DFT results

## CaSrO2 (space group P4/mmm)
MACE-MPA-0 (machine-learned potential) results
E_f: -2.9 eV per atom

## MoTiSe2Te2 (space group Pm), under 1.5 GPa pressure
r²SCAN+rVV10 results
mean density of states in a window of roughly ±0.4 eV centred on EF: 0.581 states/eV per atom

## magnetite (Fe3O4) (space group Fd-3m), under biaxial strain of -1.6% in the (001) plane
SevenNet-0 (machine-learned potential) results
mean atomic volume: 11 Å³ per atom
observed: unstrained Fe3O4 (Fd-3m): volume = 10.56 Å³/atom (diffraction)

## half-Heusler SnPtTi (space group F-43m)
GGA-PBE results
calculated band gap: 0.8 eV

## ZnBe3S2Te2 (space group R3m)
GGA-PBE results
elastic constant C33: 140.2 GPa
elastic constant C44: 36.83 GPa

## CrMnLaGe2 (space group I-4m2)
PET-OMat-S (machine-learned potential) results
remark: not the ground state
mean atomic volume: 19 Å³ per atom

## BaGeF6 (space group R-3m), under biaxial strain of +2.4% in the (0001) plane
PW91 results
calculated band gap: 5.5 eV

## NbLaPb2O6 (space group Pmm2)
DFT-LDA results
calculated smallest valence-to-conduction band gap at the same k-point: 1.919 eV

## GeSi5N8 (space group I-4), -1% biaxial strain in the (110) plane
GFN1-xTB (tight binding) results
electron effective mass: 0.97 m_0

## rhombohedral Sb, -2.25% [1-100] uniaxial strain, lateral dimensions fixed
r²SCAN results
lowest zone-centre optic mode frequency (negative when imaginary): 106.6 cm⁻¹

## Nb3Hf3C4 (space group P3m1)
GGA-PBEsol results
mean density of states in a window of roughly ±0.2 eV centred on EF: 0.499 states/eV per atom

## TiSeTe, sheet
HSE results
remark: doubtful: this k-mesh is coarse for a metal
electron work function: 4.7 eV

## CoRh (space group Pm-3m)
GGA-PBEsol results
calculated band gap: 0.0 eV

## VNb4C2N3 (space group Cm), under biaxial strain of -3% in the (001) plane
PET-OMat-S (machine-learned potential) results
strain energy: 33.54 meV per atom
average in-plane stress (σxx + σyy)/2 (tensile > 0): -17.00 GPa

## BaPbTi2O6 (space group Pmm2), +3% biaxial strain in the (001) plane
GGA-PBEsol results
direction-averaged hole mass mh (harmonic mean): 0.898 m_0
strain energy: 17.10 meV per atom
average in-plane stress (σxx + σyy)/2 (tensile > 0): 7.336 GPa

## tetragonal InAgSe2
GGA-PBE results
mean atomic volume: 29 Å³ per atom
observed: volume = 27.27 Å³/atom (diffraction)

## HfRu2IrO8 (space group C2/m), +1.2% uniaxial strain along [100]
DFT-LDA results
mean density of states in a window of roughly ±0.4 eV centred on EF: 0.656 states/eV per atom

## SnGe3Se3Te (space group Pm)
DFT-LDA results
calculated band gap: 0.3 eV

## TaBiS4 (space group Cmmm)
MACE-MPA-0 (machine-learned potential) results
mean atomic volume: 25 Å³ per atom

## Cu6Ni2Pt3Co (space group Pmm2), under biaxial strain of -2.4% in the (100) plane
EAM (force field) results
strain energy: 10.45 meV per atom
average in-plane stress (σxx + σyy)/2 (tensile > 0): -5.819 GPa

## ordered Cd0.75Hg0.25S (space group Cmmm)
PET-OMat-S (machine-learned potential) results
E_f: -0.4 eV per atom

## PtHfSe4 (space group P2/m)
PBE+D3(BJ) results
average nearest-neighbor distance at the 6-coordinate Hf site: 2.662 Å

## GaInPSb (space group Pmm2), under biaxial strain of -2.4% in the (001) plane
GGA-PBE results
remark: without LO-TO splitting
top zone-centre optical mode: 300 cm⁻¹

## Cr2Sr5SbO10 (space group I4/mmm)
PBE+U results
maximum local spin moment: 2.570 μ_B

## Pd5TlSe (space group P4/mmm), on the lattice of Pd5CaSe
MACE-MPA-0 (machine-learned potential) results
remark: without LO-TO splitting
top zone-centre optical mode: 159 cm⁻¹

## Sc2MgGeO6 (space group P21/c), under 5 GPa pressure
HSE results
calculated smallest valence-to-conduction band gap at the same k-point: 6.454 eV

## In8Te2Se3S3 (space group P3m1)
HSE06@PBE results
calculated smallest valence-to-conduction band gap at the same k-point: 0.711 eV

## Mo4W3 (space group R3m), uniaxially strained by +1.5% along [0001]
EAM (force field) results
strain energy: 3.610 meV per atom
uniaxial stress (tension positive): 4.797 GPa

## ReSeTe (space group P-6m2)
PBE+D3(BJ) results
mean density of states in a window of roughly ±0.2 eV centred on EF: 0.874 states/eV per atom
spin polarisation near the Fermi level: 11.28 %
maximum local spin moment: 0.463 μ_B

## cubic Laves phase NaAu2, uniaxially strained by +1.5% along [110]
GGA-PBEsol results
mean density of states in a window of roughly ±0.2 eV centred on EF: 0.230 states/eV per atom
strain energy: 1.114 meV per atom
uniaxial stress (tension positive): 1.411 GPa

## ordered GaP0.5Sb0.5 (space group P-4m2)
PBE0 results
calculated smallest valence-to-conduction band gap at the same k-point: 1.574 eV

## WN (space group P63mc), under biaxial strain of -1.2% in the (0001) plane
GGA-PBE results
calculated band gap: 0.0 eV